Calculated properties

Q: What does DFT-r2SCAN give for the yttrium ruthenium phosphide YRu<sub>2</sub>P<sub>2</sub> [I4/mmm] (+1% uniaxial strain along [001])?
A: The lattice parameter a is 4.024 angstrom, the c lattice constant is 9.666 angstrom, the calculated density is 7.488 g/cc, the mean nearest-neighbour distance is 2.490 angstrom, the minimum first-shell distance around Ru is 2.338 angstrom and the maximum distance from Ru to its first-shell neighbors is 2.338 angstrom.

Q: What does DFT-PBEsol give for Ta [Im-3m]?
A: The lattice parameter a is 3.284 angstrom, the calculated density is 16.96 g/cc and the mean nearest-neighbour distance is 2.844 angstrom.
As measured, it has a = 3.306 Å (cubic, powder) and a density of 16.654 g/cm³ (given as specific gravity).

Task: estimate the DFT (LDA) result for wurtzite InP [P6<sub>3</sub>mc].
Answer: lattice parameter a 4.115 angstrom, c lattice constant 6.759 angstrom, calculated density 4.885 g/cc and mean nearest-neighbour distance 2.523 angstrom
Measurements on InP (P63mc) find a = 4.142, c = 6.801 Å (nanostructure, X-ray diffraction). Measurements on InP (zincblende, F-43m) find a density of 4.8 g/cm³.

Task: estimate the DFT-PBEsol result for the sodium scandium manganese arsenide NaScMn<sub>4</sub>As<sub>4</sub> [C2/m] (-1% biaxial strain in the (010) plane).
Answer: lattice parameter a 11.24 angstrom, unit-cell edge length b 3.884 angstrom, c lattice constant 7.477 angstrom, calculated density 6.338 g/cc, mean nearest-neighbour distance 2.459 angstrom and minimum first-shell distance around As 2.328 angstrom

Q: What does PBE+D3(BJ) give for AlB<sub>3</sub>N<sub>4</sub> [Imm2] (at 1 GPa)?
A: The lattice parameter a is 2.637 angstrom, the unit-cell edge length b is 12.33 angstrom, the c lattice constant is 4.706 angstrom, the calculated density is 2.505 g/cc, the mean nearest-neighbour distance is 1.499 angstrom and the minimum first-shell distance around B is 1.365 angstrom.

Q: What does DFT-PBEsol give for the Fe-Co-Pt compound Fe<sub>3</sub>Co<sub>4</sub>Pt [Cmmm] (-1.2% uniaxial strain along [001])?
A: The lattice parameter a is 6.183 angstrom, the unit-cell edge length b is 7.799 angstrom, the c lattice constant is 3.841 angstrom, the calculated density is 10.73 g/cc, the mean nearest-neighbour distance is 2.429 angstrom and the minimum first-shell distance around Pt is 2.488 angstrom.

Q: What does PBE+U give for Ni<sub>3</sub>Sb<sub>2</sub>O<sub>7</sub> [Cmc2<sub>1</sub>]?
A: The lattice parameter a is 18.79 angstrom, the unit-cell edge length b is 5.386 angstrom and the c lattice constant is 5.586 angstrom.

Q: What does DFT-PBE give for the strontium calcium ruthenium oxide SrCaRu<sub>2</sub>O<sub>6</sub> [I-42m] (-2.4% biaxial strain in the (001) plane)?
A: The lattice parameter a is 5.357 angstrom, the c lattice constant is 8.150 angstrom, the calculated density is 6.046 g/cc, the mean nearest-neighbour distance is 2.078 angstrom, the minimum first-shell distance around Sr is 2.546 angstrom and the maximum distance from Sr to its first-shell neighbors is 2.679 angstrom.

Task: estimate the PBE+D3(BJ) result for GeSSe [P3m1] (-0.8% biaxial strain in the (0001) plane).
Answer: lattice parameter a 3.477 angstrom, c lattice constant 5.871 angstrom, calculated density 4.961 g/cc, mean nearest-neighbour distance 2.471 angstrom, minimum first-shell distance around Se 2.529 angstrom and maximum distance from Se to its first-shell neighbors 2.529 angstrom
As measured, unstrained GeSSe (β) has a density of 3.6 g/cm³ (after shock compression).

Task: estimate the rVV10 result for α-MoO3 [Pnma].
Answer: lattice parameter a 14.11 angstrom, unit-cell edge length b 3.716 angstrom, c lattice constant 3.944 angstrom, calculated density 4.625 g/cc, mean nearest-neighbour distance 1.778 angstrom and smallest separation between any molybdenum atom and another atom 1.692 angstrom
Experimentally, it has a = 13.86, b = 3.697, c = 3.962 Å (diffraction, on the paper's own axes) and a density of 4.71 g/cm³ (molybdite, 299 K, X-ray density).

Task: estimate the DFT-PBEsol result for the lanthanum yttrium aluminum oxide LaYAl<sub>2</sub>O<sub>6</sub> [R32] (-2.4% biaxial strain in the (0001) plane).
Answer: lattice parameter a 5.182 angstrom, c lattice constant 13.02 angstrom, calculated density 6.217 g/cc, mean nearest-neighbour distance 1.956 angstrom, minimum first-shell distance around Al 1.861 angstrom and maximum distance from Al to its first-shell neighbors 1.879 angstrom

Q: What does DFT-r2SCAN give for the magnesium indium hafnium oxide MgIn<sub>2</sub>HfO<sub>6</sub> [P-3m1]?
A: The lattice parameter a is 3.481 angstrom, the c lattice constant is 12.07 angstrom, the calculated density is 6.926 g/cc, the mean nearest-neighbour distance is 2.089 angstrom, the minimum first-shell distance around Mg is 2.241 angstrom and the maximum distance from Mg to its first-shell neighbors is 2.241 angstrom.

Task: estimate the DFT-PBE result for the zirconium titanium nitride ZrTiN<sub>2</sub> [R-3m].
Answer: lattice parameter a 3.141 angstrom, c lattice constant 15.29 angstrom, calculated density 6.372 g/cc, mean nearest-neighbour distance 2.194 angstrom, minimum first-shell distance around Ti 2.170 angstrom and maximum distance from Ti to its first-shell neighbors 2.170 angstrom

Q: What does DFT (LDA) give for the magnesium zinc oxide Mg<sub>2</sub>ZnO<sub>3</sub> [P-3m1]?
A: The lattice parameter a is 2.963 angstrom, the c lattice constant is 7.223 angstrom, the calculated density is 4.899 g/cc, the mean nearest-neighbour distance is 2.083 angstrom, the minimum first-shell distance around O is 2.073 angstrom and the maximum distance from O to its first-shell neighbors is 2.113 angstrom.

Task: estimate the DFT-PBEsol result for Ga3AlN2P2 [Cm].
Answer: lattice parameter a 11.58 angstrom, unit-cell edge length b 3.507 angstrom, c lattice constant 6.104 angstrom, calculated density 4.444 g/cc, mean nearest-neighbour distance 2.042 angstrom and angle β between the conventional lattice vectors a and c 100.4 degrees

Q: What does DFT-PBE give for the Mn-Ni-In compound MnNi<sub>4</sub>In [P6<sub>3</sub>mc]?
A: The lattice parameter a is 4.800 angstrom and the c lattice constant is 7.772 angstrom.

Task: estimate the PBE+D3(BJ) result for the gold indium iodide AuInI<sub>4</sub> [C2/m] (at 3 GPa).
Answer: lattice parameter a 13.02 angstrom, unit-cell edge length b 4.118 angstrom, c lattice constant 7.095 angstrom, calculated density 7.276 g/cc and mean nearest-neighbour distance 2.911 angstrom

Task: estimate the DFT-PBE result for the barium zirconium titanium oxide Ba<sub>2</sub>ZrTiO<sub>6</sub> [P4mm] (started as P4mm).
Answer: lattice parameter a 5.810 angstrom, c lattice constant 4.249 angstrom, calculated density 5.902 g/cc, mean nearest-neighbour distance 2.159 angstrom and smallest separation between any titanium atom and another atom 1.804 angstrom

Q: What does DFT-PBEsol give for the cobalt nickel germanide CoNi<sub>3</sub>Ge<sub>4</sub> [Pm]?
A: The lattice parameter a is 5.316 angstrom, the unit-cell edge length b is 3.370 angstrom, the c lattice constant is 5.803 angstrom, the calculated density is 8.394 g/cc, the mean nearest-neighbour distance is 2.316 angstrom and the angle β between the conventional lattice vectors a and c is 90.07 degrees.

Task: estimate the DFT-r2SCAN result for the potassium bismuth titanium oxide KBiTi<sub>2</sub>O<sub>6</sub> [Fm-3m] (at 4 GPa).
Answer: lattice parameter a 7.732 angstrom, calculated density 6.320 g/cc, mean nearest-neighbour distance 2.093 angstrom, minimum first-shell distance around K 2.734 angstrom, maximum distance from K to its first-shell neighbors 2.734 angstrom and volume change -1.952 %
Experimentally, K0.5Bi0.5TiO3 (alloy, tetragonal, P4mm) at ambient pressure has a density of 5.77 g/cm³ (ceramic, 298 K, X-ray density, powder XRD Rietveld).

Q: What does DFT-r2SCAN give for the yttrium scandium indium nitride YSc<sub>3</sub>InN<sub>5</sub> [Imm2] (at 5 GPa)?
A: The lattice parameter a is 3.246 angstrom, the unit-cell edge length b is 4.615 angstrom, the c lattice constant is 16.13 angstrom, the calculated density is 5.615 g/cc, the mean nearest-neighbour distance is 2.252 angstrom and the minimum first-shell distance around N is 2.198 angstrom.

Task: estimate the DFT-r2SCAN result for Y3ScCu4 [Im-3m] (+1% biaxial strain in the (111) plane).
Answer: lattice parameter a 6.848 angstrom, calculated density 5.853 g/cc, mean nearest-neighbour distance 2.930 angstrom, minimum first-shell distance around Sc 2.930 angstrom, maximum distance from Sc to its first-shell neighbors 2.977 angstrom and (111) out-of-plane strain -0.775 %

Task: estimate the rev-vdW-DF2 result for the copper chloride CuCl<sub>2</sub> [Pnnm] (-3% biaxial strain in the (010) plane).
Answer: lattice parameter a 3.709 angstrom, unit-cell edge length b 11.11 angstrom, c lattice constant 3.185 angstrom, calculated density 3.402 g/cc, mean nearest-neighbour distance 2.253 angstrom and minimum first-shell distance around Cu 2.253 angstrom
Experiment gives unstrained CuCl2 (phase not stated) a density of 3.4 g/cm³ (monoclinic).

Q: What does DFT-PBE give for TiRuIr2O8 [Cmm2]?
A: The lattice parameter a is 6.454 angstrom, the unit-cell edge length b is 6.494 angstrom, the c lattice constant is 6.223 angstrom, the calculated density is 8.421 g/cc, the mean nearest-neighbour distance is 1.975 angstrom and the minimum first-shell distance around O is 1.966 angstrom.

Q: What does DFT-PBEsol give for Ti2V2Mn2FeCo [P4mm] (+2% uniaxial strain along [001])?
A: The lattice parameter a is 4.052 angstrom, the c lattice constant is 5.883 angstrom, the calculated density is 7.261 g/cc, the mean nearest-neighbour distance is 2.476 angstrom, the minimum first-shell distance around Co is 2.500 angstrom and the maximum distance from Co to its first-shell neighbors is 3.065 angstrom.

Task: estimate the DFT-r2SCAN result for the barium strontium niobium oxide BaSrNb<sub>2</sub>O<sub>6</sub> [P4/mmm] (at 20 GPa).
Answer: lattice parameter a 3.951 angstrom, c lattice constant 7.897 angstrom, calculated density 6.824 g/cc, mean nearest-neighbour distance 2.130 angstrom, minimum first-shell distance around Nb 1.951 angstrom and maximum distance from Nb to its first-shell neighbors 1.998 angstrom

Task: estimate the DFT-PBEsol result for TiNbMo2N4 [Cm] (at 3 GPa).
Answer: lattice parameter a 10.27 angstrom, unit-cell edge length b 2.938 angstrom, c lattice constant 5.354 angstrom, calculated density 8.201 g/cc, mean nearest-neighbour distance 2.077 angstrom and minimum first-shell distance around N 2.001 angstrom

Q: What does DFT-PBE give for the Cu-Zn compound Cu<sub>3</sub>Zn<sub>2</sub> [R-3m] (+1.5% biaxial strain in the (0001) plane)?
A: The lattice parameter a is 2.681 angstrom, the c lattice constant is 31.86 angstrom, the calculated density is 8.070 g/cc, the mean nearest-neighbour distance is 2.581 angstrom, the minimum first-shell distance around Cu is 2.555 angstrom and the maximum distance from Cu to its first-shell neighbors is 2.681 angstrom.

Task: estimate the DFT-PBE result for the barium strontium titanium oxide BaSrTi<sub>2</sub>O<sub>6</sub> [Amm2] (+3% biaxial strain in the (001) plane).
Answer: lattice parameter a 8.155 angstrom, unit-cell edge length b 5.862 angstrom, c lattice constant 5.649 angstrom, calculated density 5.123 g/cc, mean nearest-neighbour distance 2.064 angstrom and minimum first-shell distance around Ba 2.745 angstrom

Q: What does DFT-PBEsol give for the hafnium zirconium oxide HfZr<sub>3</sub>O<sub>8</sub> [Amm2] (+1.5% biaxial strain in the (001) plane)?
A: The lattice parameter a is 3.632 angstrom, the unit-cell edge length b is 7.262 angstrom, the c lattice constant is 10.27 angstrom, the calculated density is 7.113 g/cc, the mean nearest-neighbour distance is 2.085 angstrom and the minimum first-shell distance around O is 2.075 angstrom.

Task: estimate the PBE+U result for the Eu-Ni-Ga compound Eu<sub>2</sub>Ni<sub>12</sub>Ga<sub>5</sub> [R-3m].
Answer: lattice parameter a 8.582 angstrom and c lattice constant 12.46 angstrom

Task: estimate the DFT-PBEsol result for the Ir-Co-Al compound IrCoAl<sub>2</sub> [P4/mmm] (+2.4% uniaxial strain along [001]).
Answer: lattice parameter a 2.900 angstrom, c lattice constant 5.935 angstrom, calculated density 10.15 g/cc, mean nearest-neighbour distance 2.506 angstrom, minimum first-shell distance around Co 2.479 angstrom and maximum distance from Co to its first-shell neighbors 2.479 angstrom